Calculated properties

r2SCAN run on O14Os3Sn4 (Pnnm) finished: volume = 11.5 Å³/atom
r2SCAN+U run on BaMn6O12 (C2/m) finished: volume = 11.1 Å³/atom
r2SCAN run on B6NNi20Sn3 (I4mm), no spin finished: volume = 10.3 Å³/atom
r2SCAN+rVV10 run on Cu3GaIn2Se6 (C2) finished: volume = 23.3 Å³/atom
r2SCAN run on CuNO3 (R-3c) finished: volume = 9.9 Å³/atom
B3LYP run on PbZn8Be8Ge15N32 (P-4) finished: volume = 10.7 Å³/atom
r2SCAN+rVV10 run on Li2AgAs (F-43m) finished: volume = 15.3 Å³/atom
r2SCAN run on FeMn2Rh4Sb (Pmmn) finished: volume = 14.7 Å³/atom
r2SCAN run on cuspidine-type Ga2O9Pr4 finished: volume = 16.0 Å³/atom; vs observed: volume = 15.62 Å³/atom (295 K, diffraction)
r2SCAN run on AuKTe (P63/mmc) finished: volume = 31.3 Å³/atom; vs observed: volume = 30.36 Å³/atom (diffraction)
r2SCAN run on CSc2Se (P63/mmc) finished: volume = 16.4 Å³/atom
r2SCAN run on CTaV2 (Cmcm) finished: volume = 11.8 Å³/atom
r2SCAN run on LaPSeSr (P4/mmm) finished: volume = 29.2 Å³/atom
r2SCAN+rVV10 run on CuMoO4 (P21/m) finished: volume = 12.8 Å³/atom; vs observed: CuMoO4 (P-1): volume = 11.13 Å³/atom (diffraction)
r2SCAN+rVV10 run on As14In19Te7 (P31m) finished: volume = 30.6 Å³/atom
r2SCAN+rVV10 run on BaHf4Lu2S12 (P1), no spin finished: volume = 25.3 Å³/atom
vdW-DF-cx run on Sb7Te (R3m) finished: volume = 30.9 Å³/atom
HSE06 run on Ag16Be8Ge7O32Te (C2) finished: volume = 11.9 Å³/atom
rev-vdW-DF2 run on As4LiNa3Pt4S8 (P1) finished: volume = 21.6 Å³/atom
HSE06 run on Mg8O11Zn3 (R-3m) finished: volume = 9.4 Å³/atom
HSE06 run on CuGaSiTe4 (I-4) finished: volume = 29.8 Å³/atom
r2SCAN run on N7Sc5Ti4 (C2/m) finished: volume = 11.9 Å³/atom
HSE06 run on Bi2Br2CuO4Y (I-4m2) finished: volume = 18.5 Å³/atom
r2SCAN+rVV10 run on Bi4Na2Se2Y5 (R-3m) finished: volume = 31.2 Å³/atom